{"compound": "In4SeS3", "space_group": "Cm", "method": "rVV10", "volume [Å³/atom]": 28.4}
{"compound": "Ag3As2Cs3", "space_group": "R-3m", "method": "DFT-PBEsol", "mean electron effective mass [m_e]": 0.39}
{"compound": "As2CdLi2Mg", "space_group": "P-4m2", "method": "MACE-MPA-0 (machine-learned potential)", "bulk modulus [GPa]": 54}
{"compound": "Ge3O4", "space_group": "P21/c", "method": "optB88-vdW", "lowest optical phonon at the zone centre (negative if imaginary) [cm⁻¹]": 100.3}
{"compound": "wurtzite zinc oxide", "space_group": "P63mc", "method": "hybrid DFT (HSE06)", "calculated band gap [eV]": 2.51, "measured": "band gap = 3.2 eV (bulk)"}
{"compound": "Au2HPS4", "space_group": "P1", "system": "+2% biaxial strain parallel to (001)", "method": "vdW-DF-cx", "calculated smallest direct gap [eV]": 2.259}
{"compound": "As2Ba3H3Mg3Sb", "space_group": "R3", "method": "HSEsol", "volume [Å³/atom]": 22.6}
{"compound": "Hf2N4NbZr", "space_group": "P4/mmm", "method": "SevenNet-0 (machine-learned potential)", "formation energy [eV/atom]": -1.57}
{"compound": "anti-K2NiF4-type Ca4OSb2", "method": "DFT (r2SCAN)", "volume [Å³/atom]": 25.5, "measured": "volume = 25.53 Å³/atom (diffraction)"}
{"compound": "InBP2", "space_group": "R3m", "system": "+2.4% uniaxial strain along [1-100]", "method": "SCAN", "calculated smallest direct gap [eV]": 0.380}
{"compound": "ScAgS2", "space_group": "P3m1", "method": "DFT (LDA)", "hole mass (harmonic mean over directions) [m_e]": 0.416}
{"compound": "MgNaO2Rb", "space_group": "C2/c", "system": "+1.5% biaxial strain parallel to (001)", "method": "TM", "volume [Å³/atom]": 16.1}
{"compound": "Ca2YAgSe4", "space_group": "P2/m", "method": "DFT (LDA)", "hole mass (harmonic mean over directions) [m_e]": 0.464}
{"compound": "zinc-blende indium bismuthide", "method": "vdW-DF-cx", "density of states within about 0.4 eV of the Fermi level [states/eV per atom]": 0.130}
{"compound": "H", "space_group": "P63/mmc", "system": "at 2 GPa", "method": "HSE06+D3", "remark": "doubtful: two programs disagree under rVV10", "lattice constant a [Å]": 2.804, "lattice constant c [Å]": 4.455, "change in volume [%]": -29.07}
{"compound": "MnRhSnTi", "space_group": "F-43m", "method": "HSEsol", "calculated smallest direct gap [eV]": 1.292}